DFT results

Q: What does r2SCAN give for SiF$_4$ (silicon(IV) fluoride) (space group Pbcn, orthorhombic)?
A: The cell volume per atom is 14.2 A^3/atom.
In experiments on SiF4 (I-43m), the volume is 15.83 Å³/atom (diffraction).